First-principles data

NaMn7Ir6As in P4/nmm by r2SCAN => shear modulus 87 GPa, Young's modulus 212 GPa
N42Ti35Zr in No. 1 by r2SCAN => shear modulus 164 GPa, Young's modulus 400 GPa
BeB2O4 in Cc, ion: Cu, by: interstitial, directions: 1 by r2SCAN (on a learned potential's structures, which DFT didn't relax again where its forces were small, with any size correction from that potential's own relaxations) => migration barrier for interstitial Cu along the easiest path 3.86 eV
Pd6Ge2S in P-62m, (0001) surface by r2SCAN (remark: on the Pd3Ge2 side of (0001), next to Pd) => energy of H2's fragments side by side in r2SCAN 0.14 eV
Lu2NiSb2 in No. 115, interstitial H atom (H_i) by r2SCAN => binding energy of one added H atom -0.39 eV, volume that one added H atom takes up 0.3 Å³, change of the cell's net moment with one H atom added 0.00 μB
Ca2Mg6ZnN6 in P63/mmc by HSE06 => calculated band gap 2.65 eV
BaBeCd2O4 in No. 121, (1 0 1) surface plane by r2SCAN => surface energy 0.81 J/m2
CsSnTe2 in No. 129 by r2SCAN+rVV10 => formation energy -0.47 eV/atom
LiMo8Ni7O32 in No. 3 by r2SCAN => formation energy -1.85 eV/atom
As2O6Sr in No. 193, ion: Mn2+, site: Sr by a hybrid's calculation of manganese's light (HSE06 ΔSCF on r2SCAN+U's structure, scaled to measurement) => energy of Mn²⁺'s emission 2.29 eV
ordered In0.5Ga1.5O3 in No. 8 by HSE06 => calculated band gap 3.68 eV [experiment: In0.5Ga1.5O3 (alloy): band gap 4.55 eV (PLD film)]
ZrS2 in Fd-3m by r2SCAN+rVV10 => volume 23.4 Å³/atom
NiPt in No. 194, (0001) surface plane by r2SCAN => surface energy 1.68 J/m2
In3Ni2 in No. 164, slab: large by RPBE => adsorption energy of OH by RPBE 0.13 eV
AgMg3O12P3Pd in No. 15 by r2SCAN+rVV10 => bulk modulus 130 GPa
NaS2Sb in No. 146 by r2SCAN => volume 27.8 Å³/atom [experiment: NaS2Sb (P-1): volume 23.95 Å³/atom (diffraction)]
Al3Nb2Ti in No. 123 by r2SCAN => bulk modulus 143 GPa
HfZr2Pd2 in P4/nmm, (110) surface, slab: large by r2SCAN => adsorption energy of H by r2SCAN -1.01 eV
As2Cu2Pa in No. 12 by r2SCAN+rVV10 => formation energy -0.58 eV/atom
F9O6Rb5Ti4 in No. 8 by HSE06 => calculated least direct gap 4.00 eV, calculated band gap with spin-orbit coupling 3.99 eV, density 4.12 g/cm³, energy above competing phases 37 meV/atom
GaITe in No. 58 by r2SCAN+rVV10 => volume 34.7 Å³/atom
CuVO2 in C2/m by r2SCAN+U (remark: the magnetic order is undecided) => magnetic moment 0.00 μB/atom
As22MoScSe24Te12 in No. 6 by r2SCAN+rVV10 => volume 26.1 Å³/atom
NiPt3Si in No. 51, (0 1 2) surface plane by r2SCAN => surface energy 1.72 J/m2
C5HfTa2Yb2 in No. 10, temperature: 1600 by PET-OMat corrected by r2SCAN, by classical dynamics at 300 K => linear thermal expansion at 300 K in dynamics under a potential corrected by DFT 8.8 10⁻⁶/K
La6NaO9 in No. 166 by r2SCAN => shear modulus 30 GPa, Young's modulus 81 GPa
Mn3NZn2 in No. 213 by r2SCAN (remark: the magnetic order is undecided) => magnetic moment 0.00 μB/atom
NiW2O7 in P2/c by r2SCAN+U+rVV10 => shear modulus 56 GPa, Young's modulus 140 GPa
Ga13In14P28Sb in No. 146, no spin by r2SCANh => volume 23.1 Å³/atom
KCuC2 in P4/mmm by r2SCAN => calculated least direct gap 1.96 eV
AsCTh2 in No. 122 by r2SCAN+rVV10 => density 10.65 g/cm³, energy above competing phases 119 meV/atom, cohesive energy 6.77 eV/atom, states at Fermi level 0.41 per eV per atom
Zn2(NH2)F3 in P21/m by r2SCAN => volume 10.7 Å³/atom